Computed values

VWCS (space group R3m) / RPBE / electronic DOS in a window of about ±0.2 eV centered on the Fermi energy: 0.761 states/eV per atom / mean carrier speed at the Fermi energy: 3.336 10⁵ m/s
delafossite ScCuO₂ (space group R-3m) / DFT (r2SCAN) / theoretical electronic band gap: 2.5 eV [experiment: optical gap 3.88 eV (3-layer polytype, powder, UV-vis absorption spectra)]
hexagonal TiB₂ / DFT-PBEsol / lattice constant a: 3.018 Å / c: 3.187 Å / density: 4.588 g/cm3 / mean distance to the closest neighbouring atom: 1.949 Å / average distance between Ti and its 12 nearest neighbours: 2.361 Å [experiment: a = 3.028, c = 3.228 Å, density 4.52 g/cm³ (hexagonal)]
LiHg (space group Pm-3m), on the lattice of LiPb / PBE+D3 / electronic DOS in a window of about ±0.2 eV centered on the Fermi energy: 0.370 states/eV per atom / mean carrier speed at the Fermi energy: 10.59 10⁵ m/s
KScO2 (space group R-3m) / LAK / theoretical smallest direct gap: 4.780 eV
rhombohedral GeTe, -1% biaxial strain in the (0001) plane / DFT-PBE / hole effective mass (harmonic mean over directions): 0.203 mₑ / E_strained − E_unstrained: 1.554 meV/atom / mean in-plane stress σ_∥ (positive = tensile): -0.886 GPa [experiment: GeTe (R3m): hole mass 0.3 m_e (2e+20 carriers per cm³, density-of-states)]
zinc-blende BeS (space group F-43m) / DFT-PBE / cell volume per atom: 14 Å3/atom
YAu₂ (space group I4/mmm) / DFT-PBEsol / cell volume per atom: 20 Å3/atom
zinc-blende ZnS (space group F-43m) / DFT (LDA) / effective mass of electrons: 0.16 mₑ [experiment: electron mass 0.2 m_e (infrared cyclotron resonance in pulsed fields)]
Pd, +0.75% biaxial strain in the (001) plane / GFN1-xTB (tight binding) / cell volume per atom: 16 Å3/atom [experiment: unstrained Pd (Fm-3m): volume 14.71 Å³/atom (diffraction)]
cubic HgF₂ / GW (G0W0 from PBE) / theoretical smallest direct gap: 2.650 eV
cubic perovskite CsSrCl₃ / PBEsol+D3 / effective mass of electrons: 0.40 mₑ
famatinite Cu₃SbS₄ (space group I-42m) / DFT-PBEsol / electronic DOS in a window of about ±0.2 eV centered on the Fermi energy: 0.264 states/eV per atom
La₄AsP₃ (space group Pm-3m) / DFT (LDA) / incompressibility: 80 GPa
bcc Ba / PET-MAD-S 1.6 (machine-learned potential) / cell volume per atom: 63 Å3/atom [experiment: volume 63.44 Å³/atom (300 K, diffraction)]
Mg₆BiSb₃ (space group Cm) / DFT-PBE / E_form: -0.3 eV per atom
w-BN (space group P63mc) / r2SCAN+rVV10 (remark: doubtful: it includes the strain energy of another functional's geometry) / energy difference ΔE with respect to the zincblende phase: 19.50 meV/atom
B₂NP (space group P-4m2), -1% biaxial strain in the (001) plane / PET-MAD-S 1.6+D3(BJ) (machine-learned potential) / E_strained − E_unstrained: 2.531 meV/atom / mean in-plane stress σ_∥ (positive = tensile): -4.766 GPa
B2 ZrZn / DFT-PBEsol / lattice constant a: 3.294 Å / density: 7.274 g/cm3 / mean distance to the closest neighbouring atom: 2.853 Å [experiment: a = 3.336 Å (diffraction)]
AsAlNP (space group Pmm2) / PET-MAD-S 1.6 (machine-learned potential) / cell volume per atom: 15 Å3/atom
AlN, +1.5% uniaxial strain along [11-20] / TPSS / cell volume per atom: 11 Å3/atom [experiment: unstrained AlN (P63mc): volume 10.43 Å³/atom (diffraction)]
CoCuAl₂ (space group Fm-3m) / DFT-PBE / elastic stiffness coefficient c44: 110.5 GPa / Poisson's ratio (Voigt–Reuss–Hill average): 0.313 / longitudinal wave velocity of the polycrystalline aggregate: 6.291 km/s / S-wave velocity of the polycrystalline material: 3.280 km/s / Θ_D (elastic): 472.0 K
D022 NbAl₃ (space group I4/mmm), -1% uniaxial strain along [110] / optB88-vdW / electronic DOS in a window of about ±0.2 eV centered on the Fermi energy: 0.126 states/eV per atom
CdZnS₂ (space group P-4m2) / DFT-PBEsol / density: 4.584 g/cm3 / mean distance to the closest neighbouring atom: 2.384 Å / lattice constant a: 3.934 Å / c: 5.662 Å / mean bond length between the S site and its 4 nearest neighbours: 2.426 Å
WSiC2 (space group R3m) / DFT-PBEsol / E_form: 0.3 eV per atom
wurtzite ZnO (space group P63mc) / DFT-PBEsol / elastic stiffness coefficient c13: 112.0 GPa / elastic stiffness coefficient c33: 216.3 GPa / elastic stiffness coefficient c44: 35.28 GPa / Poisson's ratio (Voigt–Reuss–Hill average): 0.377 / longitudinal wave velocity of the polycrystalline aggregate: 5.903 km/s / S-wave velocity of the polycrystalline material: 2.624 km/s [experiment: C13 105.1 GPa (zincite, single crystal, 298 K), C33 209.5 GPa (wurtzite, 298 K), C44 42.5 GPa (hexagonal (6mm), single crystal), Poisson's ratio 0.353 (wurtzite, Voigt average from measured single-crystal stiffnesses), longitudinal speed of sound 6.4 km/s (300 K), transverse speed of sound 2945 m/s, or 2.945 km/s (wurtzite)]
B2 RuAl (space group Pm-3m) / AM05 / cell volume per atom: 13 Å3/atom [experiment: volume 13.39 Å³/atom (diffraction)]
Ta₂NbCN₂ (space group P3m1) / DFT-PBE / electronic DOS in a window of about ±0.2 eV centered on the Fermi energy: 0.399 states/eV per atom
rutile GeO2 (space group P42/mnm), at 12 GPa / r2SCAN+D3(BJ) / effective mass of electrons: 0.28 mₑ
InB₃N₄ (space group P-43m) / PET-OMAD-S (machine-learned potential) / incompressibility: 270 GPa
ZnSe / rev-vdW-DF2 / cell volume per atom: 24 Å3/atom [experiment: volume 22.76 Å³/atom (diffraction)]
wulfenite (PbMoO₄) / PET-OMAD-S (machine-learned potential) / modulus of rigidity (Hill average): 24.79 GPa / E_Hill: 66.52 GPa / elastic stiffness coefficient c11: 107.3 GPa / elastic stiffness coefficient c12: 67.08 GPa / elastic stiffness coefficient c13: 50.30 GPa / elastic stiffness coefficient c33: 89.24 GPa [experiment: shear modulus 24.45 GPa (298 K, Hill average from single-crystal elastic constants, ultrasonic pulse), Young's modulus 66 GPa, C11 108 GPa (single crystal, 293 K), C12 68 GPa (wulfenite, 298 K), C13 51 GPa (wulfenite, single crystal, 298 K), C33 92 GPa (wulfenite, 298 K)]